DFT results

Experiment gives MgAl2O4 (Fd-3m) a C44 of 157.58 GPa (spinel, single crystal, 298 K). Calculations on magnesium aluminium oxide spinel with RPBE yield an elastic stiffness coefficient c<sub>33</sub> of 243 GPa, an elastic stiffness coefficient c<sub>44</sub> of 138 GPa and an elastic stiffness coefficient c<sub>66</sub> of 138 GPa.
Calculations on PrFe4P12 in Im-3 with RPBE yield an elastic stiffness coefficient c<sub>33</sub> of 306 GPa, an elastic stiffness coefficient c<sub>44</sub> of 110 GPa and an elastic stiffness coefficient c<sub>66</sub> of 110 GPa.
Calculations on MAX-phase Ti<sub>2</sub>GeC with rev-vdW-DF2 yield an elastic stiffness coefficient c<sub>33</sub> of 299 GPa, an elastic stiffness coefficient c<sub>44</sub> of 122 GPa and an elastic stiffness coefficient c<sub>66</sub> of 107 GPa.
When CuBr (F-43m) is measured, the C44 is 14.7 GPa. With SCAN, we obtain for gamma-copper monobromide in F-43m an elastic stiffness coefficient c<sub>33</sub> of 58.9 GPa, an elastic stiffness coefficient c<sub>44</sub> of 18.8 GPa and an elastic stiffness coefficient c<sub>66</sub> of 18.8 GPa.
In experiments on Zr (P63/mmc), the C33 is 166 GPa (experimental value quoted from Landolt-Börnstein), the C44 is 32 GPa (hexagonal, single crystal, 293 K) and the C66 is 43.2 GPa (α, single crystal, 73 K). Calculations on α-Zr in P63/mmc with HSE06+D3 yield an elastic stiffness coefficient c<sub>33</sub> of 197 GPa, an elastic stiffness coefficient c<sub>44</sub> of 45.4 GPa and an elastic stiffness coefficient c<sub>66</sub> of 58.9 GPa.
Calculations on rock-salt BaS in Fm-3m with RPBE yield an elastic stiffness coefficient c<sub>33</sub> of 76.4 GPa, an elastic stiffness coefficient c<sub>44</sub> of 18.9 GPa and an elastic stiffness coefficient c<sub>66</sub> of 18.9 GPa.
Measurements on HfC (Fm-3m) find a C44 of 180 GPa (B1 NaCl, 298 K). With AM05, we obtain for rocksalt hafnium(IV) carbide in Fm-3m an elastic stiffness coefficient c<sub>33</sub> of 552 GPa, an elastic stiffness coefficient c<sub>44</sub> of 173 GPa and an elastic stiffness coefficient c<sub>66</sub> of 173 GPa.
With revPBE+D3, we obtain for NH<sub>4</sub>Cl (ammonium chloride) in P-43m an elastic stiffness coefficient c<sub>33</sub> of 48.6 GPa, an elastic stiffness coefficient c<sub>44</sub> of 16.0 GPa and an elastic stiffness coefficient c<sub>66</sub> of 16.0 GPa.
Experiment gives CdGeAs2 (I-42d) a C33 of 83.4 GPa (tetragonal, single crystal, 298 K), a C44 of 43.2 GPa (single crystal) and a C66 of 42.3 GPa (single crystal). With r2SCANh, we obtain for chalcopyrite cadmium germanium diarsenide an elastic stiffness coefficient c<sub>33</sub> of 85.5 GPa, an elastic stiffness coefficient c<sub>44</sub> of 44.8 GPa and an elastic stiffness coefficient c<sub>66</sub> of 41.5 GPa.
Experimentally, NaClO3 (P213) has a C44 of 11.7 GPa (at 298 K, by ultrasonic pulse superposition, on a single crystal). With r2SCAN+rVV10, we obtain for cubic sodium chlorate an elastic stiffness coefficient c<sub>33</sub> of 66.1 GPa, an elastic stiffness coefficient c<sub>44</sub> of 13.4 GPa and an elastic stiffness coefficient c<sub>66</sub> of 13.4 GPa.
Calculations on alpha-tin(II) selenide with r2SCAN+D3 yield an elastic stiffness coefficient c<sub>33</sub> of 30.5 GPa, an elastic stiffness coefficient c<sub>44</sub> of 34.7 GPa and an elastic stiffness coefficient c<sub>66</sub> of 18.6 GPa.
With SCAN, we obtain for dimorphite (tetraarsenic trisulfide) an elastic stiffness coefficient c<sub>33</sub> of 11.2 GPa, an elastic stiffness coefficient c<sub>44</sub> of 4.9 GPa and an elastic stiffness coefficient c<sub>66</sub> of 4.9 GPa.
With MS2, we obtain for Ca2CuO3 in Immm an elastic stiffness coefficient c<sub>33</sub> of 271 GPa, an elastic stiffness coefficient c<sub>44</sub> of 110 GPa and an elastic stiffness coefficient c<sub>66</sub> of 41.3 GPa.
When Ge (Fd-3m) is measured, the C44 is 67 GPa (diamond, single crystal). With PBE, we obtain for diamond-cubic germanium an elastic stiffness coefficient c<sub>33</sub> of 104 GPa, an elastic stiffness coefficient c<sub>44</sub> of 55.6 GPa and an elastic stiffness coefficient c<sub>66</sub> of 55.6 GPa.
With optB86b-vdW, we obtain for BaV<sub>2</sub>O<sub>6</sub>·H<sub>2</sub>O in P2<sub>1</sub>2<sub>1</sub>2<sub>1</sub> an elastic stiffness coefficient c<sub>33</sub> of 34.5 GPa, an elastic stiffness coefficient c<sub>44</sub> of 16.3 GPa and an elastic stiffness coefficient c<sub>66</sub> of 26.6 GPa.
In experiments on Tl2Cd2(SO4)3 (P213), the C44 is 19.5 GPa (I (cubic), single crystal, Brillouin scattering). Calculations on langbeinite dithallium dicadmium sulfate with r2SCAN+D4 yield an elastic stiffness coefficient c<sub>33</sub> of 64.7 GPa, an elastic stiffness coefficient c<sub>44</sub> of 21.0 GPa and an elastic stiffness coefficient c<sub>66</sub> of 21.0 GPa.